PET-OMat-S (machine-learned potential) gives Zn3Pb5Se4Te4 in Cm an atomic volume of 36.1 Å^3/atom.
MACE-MPA-0 (machine-learned potential) predicts that NbRu3O8 in #12 (at 5 GPa) has an atomic volume of 11.1 Å^3/atom.
GFN1-xTB (tight binding) predicts that B6NP4As in #156 (at 2.5 GPa) has an atomic volume of 11.0 Å^3/atom.
r2SCAN gives Mo3Se2S2 in #12 an atomic volume of 17.7 Å^3/atom.
PET-OMat-S (machine-learned potential) predicts that NbMoC2 in #189 has an atomic volume of 11.1 Å^3/atom.
r²SCAN+D3(BJ) predicts that selenium in #2 (at 1 GPa) has an atomic volume of 28.7 Å^3/atom. Experiment gives Se (P21/c) at ambient pressure a volume of 29.81 Å³/atom (299 K, diffraction).
SevenNet-l3i5 (machine-learned potential) predicts that Ru3PtNiAl5 in P4mm has an atomic volume of 13.6 Å^3/atom.
PET-OMat-S (machine-learned potential) gives Ti5SnSi2 in #140 an atomic volume of 16.7 Å^3/atom.
HSE06 gives MnCoGe in #194 (-2.25% uniaxial strain along [11-20]) (remark: doubtful) an atomic volume of 13.1 Å^3/atom.
HSE06+D3 predicts that Ca2Al2Te5 in #164 (-0.8% biaxial strain in the (0001) plane) has an atomic volume of 32.6 Å^3/atom.
OFR2 gives CaMgNiGa2 in #123 an atomic volume of 19.4 Å^3/atom.
rev-vdW-DF2 gives Hf2S2SeTe in #8 an atomic volume of 25.1 Å^3/atom.
PET-OMat-S (machine-learned potential) predicts that RhIn3 in #136 (at 2 GPa) has an atomic volume of 22.4 Å^3/atom.
r2SCAN predicts that Ta8N in P42/mnm has an atomic volume of 16.6 Å^3/atom.
SevenNet-0 (machine-learned potential) predicts that Fe5Pt4Pd in #47 (at 12 GPa) has an atomic volume of 13.0 Å^3/atom.
SevenNet-0 (machine-learned potential) predicts that AuSnAs in #5 (remark: doubtful: it relaxed to a cell whose proportions differ from the given one's by over 8%) has an atomic volume of 28.2 Å^3/atom.
PET-MAD-S 1.6+D3(BJ) (machine-learned potential) predicts that C4OS5 in #7 (at 8 GPa) has an atomic volume of 13.9 Å^3/atom. Measurements on C4OS5 (Pc) at ambient pressure find a volume of 18.66 Å³/atom (294 K, diffraction).
r2SCAN gives B1 yttrium nitride (+2% uniaxial strain along [001]) an atomic volume of 14.8 Å^3/atom. Measurements on unstrained YN (Fm-3m) find a volume of 14.65 Å³/atom (diffraction).
GFN1-xTB (tight binding) predicts that silicon in #206 has an atomic volume of 20.2 Å^3/atom. Experiment gives it a volume of 18.26 Å³/atom (diffraction).
LAK predicts that AlSc2CSn in #123 has an atomic volume of 17.5 Å^3/atom.
HSE06+D3 gives indium monoselenide in #12 (-1% uniaxial strain along [100]) an atomic volume of 28.5 Å^3/atom.
HSE06 gives Ta8Ge in #139 an atomic volume of 17.7 Å^3/atom.
PBEsol gives SnGe in #4 an atomic volume of 25.0 Å^3/atom.
r2SCAN predicts that tetragonal Cu3AsS4 (-2.4% biaxial strain in the (100) plane) has an atomic volume of 17.7 Å^3/atom. In experiments on unstrained Cu3AsS4 (Pmn21), the volume is 18.27 Å³/atom (diffraction).
MACE-MPA-0 (machine-learned potential) gives Ca2Ta2O7 in C2/m an atomic volume of 16.5 Å^3/atom. Measurements on Ca2Ta2O7 (Fd-3m) find a volume of 12.67 Å³/atom (diffraction).
r2SCAN predicts that Au2Pb in #227 has an atomic volume of 21.7 Å^3/atom. Experiment gives it a volume of 20.75 Å³/atom (diffraction).
PBEsol gives SnGeTe4 in #112 an atomic volume of 33.9 Å^3/atom.
r2SCAN predicts that HfMnO4 in #14 has an atomic volume of 10.8 Å^3/atom.
MACE-MPA-0 (machine-learned potential) predicts that CdMnS2 in #8 (+1% biaxial strain in the (100) plane) has an atomic volume of 24.6 Å^3/atom.
rev-vdW-DF2 gives PdGa2F8 in #12 (remark: doubtful) an atomic volume of 12.2 Å^3/atom.
MACE-MPA-0 (machine-learned potential) gives YHfZr6Cu4 in I4mm an atomic volume of 19.9 Å^3/atom.
MEAM (force field) predicts that Cr3FeCo4 in I4/mmm (-1.5% biaxial strain in the (001) plane) has an atomic volume of 11.3 Å^3/atom.